DFT results

KBiHf<sub>2</sub>O<sub>6</sub> (No. 38); DFT (PBE) (remark: doubtful: it includes the strain energy of another functional's geometry); ΔE<sub>f</sub> -2.70 eV/atom
Pb<sub>2</sub>HfTaO<sub>6</sub> (No. 123); DFT (PBE); electronic density of states near the Fermi level (within about 0.2 eV) 0.365 states/eV per atom
VSnSe<sub>4</sub> (No. 156), under biaxial strain of -3% in the (0001) plane; PBE+D3(BJ); strain perpendicular to the (0001) plane 3.293 %
In2GaAlN4 (Ama2); B3LYP (remark: doubtful: it includes the strain energy of another functional's geometry); ΔE vs. I-4 order 27.96 meV per atom
BaHg (No. 221), under biaxial strain of -1% in the (001) plane; optB86b-vdW; volume per atom 34.3 Å³/atom
ordered AlAs<sub>0.5</sub>Sb<sub>0.5</sub> (No. 160), uniaxial strain ∥ [11-20]: +2%; SevenNet-0 (machine-learned potential); energy relative to the unstrained structure 1.812 meV per atom; longitudinal stress in uniaxial tension (+) or compression (−) 1.091 GPa
ordered Sn<sub>0.5</sub>Si<sub>0.5</sub>O<sub>2</sub> (No. 65), uniaxial strain ∥ [100]: -0.8%; GW (G₀W₀@PBE); calculated E<sub>g</sub> 4.22 eV
YMg<sub>2</sub> (No. 194); DFT-LDA; lowest optical-branch frequency at the BZ center (negative for an imaginary mode) 64.29 cm⁻¹
HfGe<sub>3</sub>O<sub>8</sub> (No. 111); DFT (PBE); calculated minimum vertical band gap 1.833 eV
Ga<sub>2</sub>NAs (No. 160), sheared by +0.75% between the [11-20] and [0001] axes; r²SCAN+D3(BJ)-ATM; electronic density of states near the Fermi level (within about 0.2 eV) 0.123 states/eV per atom
Ti2PtNiSi2 (P21/m); MACE-MPA-0 (machine-learned potential); B<sub>0</sub> 179 GPa
Ca<sub>3</sub>Co<sub>3</sub>B<sub>4</sub>O<sub>12</sub> (No. 146); PBE+U; largest atomic spin magnetic moment 2.700 Bohr magnetons
CoNiGeSi (No. 99); DFT (PBEsol) (remark: doubtful); electronic density of states near the Fermi level (within about 0.2 eV) 0.505 states/eV per atom
anti-Ruddlesden-Popper Sr<sub>4</sub>Sb<sub>2</sub>O; r2SCAN meta-GGA; ΔE<sub>f</sub> -1.83 eV/atom
HfTa<sub>2</sub>C<sub>3</sub> (No. 164); MACE-MPA-0 (machine-learned potential); ΔE<sub>f</sub> -0.81 eV/atom
LaAlO3 (P3m1), on the lattice of GdAlO3; r²SCAN+rVV10; calculated minimum vertical band gap 3.717 eV [measured: unstrained LaAlO3 (R-3c): band gap = 5.6 eV (single crystal, optical measurement)]
Hf<sub>3</sub>Co<sub>3</sub>GeSi<sub>2</sub> (No. 174); r2SCAN meta-GGA; volume per atom 14.4 Å³/atom
Ti2Te3 (P-31c), -1.6% uniaxial strain along [0001]; r2SCAN meta-GGA; lattice parameter along the a axis 6.827 Å; c 12.47 Å; mass per unit volume 6.313 g/cm3; average nearest-neighbour interatomic distance 2.778 Å; shortest Ti–neighbor distance in the first coordination shell 2.775 Å; maximum distance from Ti to its first-shell neighbors 2.998 Å
ordered Sr<sub>0.5</sub>Ca<sub>0.5</sub>O (No. 166); DFT-LDA (remark: doubtful: the differences between the cells may be largely numerical noise or rounding); CBM effective mass 0.53 m_0
Ge<sub>2</sub>Sb<sub>2</sub>O<sub>5</sub> (No. 164); DFT-LDA; electronic density of states near the Fermi level (within about 0.2 eV) 0.099 states/eV per atom
La<sub>2</sub>Pd<sub>2</sub>ZnSn (No. 7), under biaxial strain of -2.4% in the (100) plane; DFT (PBEsol); maximum distance from La to its first-shell neighbors 3.951 Å; strain perpendicular to the (100) plane 3.834 %
Rb<sub>3</sub>TaO<sub>8</sub> (No. 121); PET-MAD-S 1.6 (machine-learned potential); volume per atom 16.7 Å³/atom [measured: volume = 16.76 Å³/atom (diffraction)]
RbTbNiS<sub>3</sub> (No. 63); DFT (PBE); volume per atom 25.6 Å³/atom
In5P2As2Sb (Imm2); PET-MAD-S 1.6 (machine-learned potential); Θ<sub>D</sub> (elastic) 239.3 K
HfWNbN3 (Imm2); WC; calculated E<sub>g</sub> 0.00 eV
NaW2O4 (Fd-3m), at 3 GPa; PET-OMat-S (machine-learned potential); volume per atom 13.9 Å³/atom
Ba<sub>2</sub>TiSnO<sub>6</sub> (No. 123), under biaxial strain of +2% in the (110) plane; MACE-MPA-0 (machine-learned potential); energy relative to the unstrained structure 8.946 meV per atom; mean biaxial stress (tension positive) 4.991 GPa
Ga3PAsSb (Imm2); PET-OMat-S (machine-learned potential); volume per atom 24.8 Å³/atom
Ca2SrTi3O9 (Amm2), -3% uniaxial strain along [100]; PET-MAD-S 1.6 (machine-learned potential); volume per atom 11.6 Å³/atom
ordered In<sub>0.5</sub>Ga<sub>0.5</sub>Se, 2D form, +2% uniaxial strain along the shortest lattice vector; DFT-LDA (remark: without LO-TO splitting); highest Γ-point phonon frequency 274 cm⁻¹
CsTiBr3 (P63/mmc), +3% biaxial strain in the (0001) plane; PW91 (remark: doubtful: the k-mesh, or the interpolation on it, may be too coarse); largest atomic spin magnetic moment 1.238 Bohr magnetons
TiSnS<sub>4</sub>, 2D form; DFT (PBEsol); lattice parameter along the a axis 3.489 Å; lattice parameter b 6.211 Å; average nearest-neighbour interatomic distance 2.458 Å; vertical distance between the top and bottom atoms 2.904 Å